Computed values

Ga2PAs (P-4m2) by PBEsol → volume 21.3 Å³/atom
MgHgMn2Te4 (No. 160) by PBEsol (remark: not the ground state) → volume 32.2 Å³/atom
ZrNb3FeN5 (Imm2) by PET-OMat-S (machine-learned potential) → formation energy -0.92 eV/atom
CoFe7 (Fm-3m) by HSE06 → calculated band gap 0.00 eV
TiFeNi2 (No. 139) by optB86b-vdW → density of states within about 0.2 eV of the Fermi level 0.654 states/eV per atom, mean Fermi velocity 3.302 10⁵ m/s, spin polarisation near the Fermi level -49.06 %, largest spin moment on one atom 2.006 μB
LaLuAl2O6 (P4/mmm), at 6 GPa by HSE06 → calculated smallest direct gap 5.250 eV, hole mass (harmonic mean over directions) 0.803 m_e
SnC2Si13 (No. 111) by PBEsol → elastic constant C33 161.0 GPa, elastic constant C44 71.47 GPa, Poisson's ratio (Hill average) 0.254, Vickers hardness (empirical estimate) 9.166 GPa, longitudinal speed of sound in a polycrystal 7.896 km/s, transverse speed of sound in a polycrystal 4.533 km/s
Tl2VSCl5 (No. 107), ε_biax = +3% in the (001) plane by HSE06 → volume 27.3 Å³/atom
Sb2O3 (Pccn), -2.25% uniaxial strain along [001] by PET-MAD-S 1.6 (machine-learned potential) → volume 16.4 Å³/atom [experiment: unstrained Sb2O3 (Pccn): volume = 16.56 Å³/atom (diffraction)]
V2TiReS8 (No. 25), ordered Pmm2 structure with 57% unlike-atom pairs by r²SCAN+D3(BJ) → density of states within about 0.4 eV of the Fermi level 0.197 states/eV per atom, spin polarisation near the Fermi level 49.94 %, largest spin moment on one atom 0.897 μB
Li3MgPt4Zn4 (No. 8) by PBEsol → lowest optical phonon at the zone centre (negative if imaginary) 66.18 cm⁻¹
La12NiAuIn4 (No. 189) by PET-OMat-S (machine-learned potential) → lowest optical phonon at the zone centre (negative if imaginary) -36.63 cm⁻¹
Sc6SnTe4S (No. 12), using the Sc6GeTe4S cell parameters by HSE06 → calculated band gap 0.00 eV
MnAl (No. 221), ferromagnetic alignment by HISS → largest spin moment on one atom 3.522 μB [experiment: MnAl (τ, P4/mmm): ordered moment = 1.94 μB (for Mn)]
C26H10F2N4S2 (No. 2) by HLE17 → calculated band gap 0.38 eV
Ta4CO2N (No. 123) by MACE-MPA-0 (machine-learned potential) (remark: doubtful: it relaxed to a cell whose proportions differ from the given one's by over 8%) → bulk modulus 347 GPa
BaReF6 (No. 148) by r2SCAN (remark: doubtful: it includes the strain energy of another functional's geometry) → formation energy -3.04 eV/atom
L12 Fe3Ga, ferromagnetic alignment by SOGGA → density of states within about 0.2 eV of the Fermi level 0.557 states/eV per atom, mean Fermi velocity 2.627 10⁵ m/s, spin polarisation near the Fermi level -1.63 %, largest spin moment on one atom 2.304 μB [experiment: Fe3Ga (Fm-3m): ordered moment = 1.7 μB (for Fe)]
Ag5Pd3 (No. 10) by r2SCAN → density of states within about 0.2 eV of the Fermi level 0.335 states/eV per atom, shear modulus (Hill average) 39.92 GPa, Young's modulus (Hill average) 108.6 GPa, Poisson's ratio (Hill average) 0.360, longitudinal speed of sound in a polycrystal 4.085 km/s, transverse speed of sound in a polycrystal 1.910 km/s
Ba2Hf13O22 (Cmce) by PBEsol → calculated band gap 0.00 eV
Cs2UO2Br4 (No. 12) by BEEF-vdW → calculated band gap 1.61 eV
TaPt6Sn (No. 123), ε_biax = -3% in the (001) plane by r2SCAN → lattice constant a 3.873 Å, lattice constant c 8.328 Å, density 19.54 g/cm³, mean distance to the nearest neighbour 2.738 Å, shortest distance from Sn to its first shell of neighbours 2.738 Å, longest distance from Sn to its first shell of neighbours 2.925 Å
C8H5FN2O6 (No. 2) by v2-sregTM (remark: doubtful) → hole mass (harmonic mean over directions) 8.379 m_e
Sn4SeS3 (Pm) by r²SCAN0 (remark: doubtful: it includes the strain energy of another functional's geometry) → energy relative to the Cm order with 50% unlike pairs 1.117 meV/atom